When wurtzite AlN in P63mc is calculated with PBE0@PBE, the calculated direct band gap is 6.245 eV. In the lab, it shows a band gap of 6.2 eV (wurtzite, 300 K, direct). We ran PBEsol on tetragonal VHfS4 in P-4m2, No. 115 and found that its total magnetic moment per atom is 0.17 μB/atom. We ran HSE06 on a freestanding sheet of hafnium disulphide and found that its CBM depth below vacuum is 4.88 eV. We ran r2SCAN on GeSi3 in Pmm2 (at 4 GPa) (remark: doubtful) and found that its CBM effective mass is 0.33 m_0. We ran WC on orthorhombic NbVC2 in Imma, No. 74 (remark: doubtful: it includes the strain energy of another functional's geometry) and found that its formation energy per atom is -0.53 eV/atom. We ran PBE on tetragonal MnHf10Sb5 in I422, No. 97 and found that its largest local spin magnetic moment μ_spin is 1.930 μB. When cubic trichromium silicide in Fm-3m, No. 225 (+3% biaxial strain in the (110) plane) is calculated with PBEsol (remark: doubtful), the V/N is 11.7 Å^3/atom. Experimentally, unstrained Cr3Si (Pm-3n) has a volume of 11.81 Å³/atom (diffraction). We ran LDA on orthorhombic PdCo5Fe4 in Cmmm, No. 65 and found that its near-Fermi-level density of states (DOS, window half-width ≈ 0.2 eV) is 1.385 states/eV per atom, its spin polarization around the Fermi energy is -6.75 % and its largest local spin magnetic moment μ_spin is 2.561 μB. When B3AlN2As2 in P3m1 is calculated with r2SCAN (remark: doubtful: it includes the strain energy of another functional's geometry), the formation energy per atom is -0.25 eV/atom. We ran r2SCAN on cubic CoAl3 in Pm-3m, No. 221 (remark: doubtful) and found that its average band velocity magnitude at E_F is 5.816 10⁵ m/s. When cubic ordered Mg0.5Zn0.5 in Pm-3m, No. 221 (at 5 GPa) is calculated with PET-MAD-S 1.6 (machine-learned potential) (remark: without LO-TO splitting), the ω_max(Γ) is 255 cm-1. We ran PET-MAD-S 1.6 (machine-learned potential) on rhombohedral Ni2Y2SiTe in R3m, No. 160 and found that its V/N is 19.9 Å^3/atom.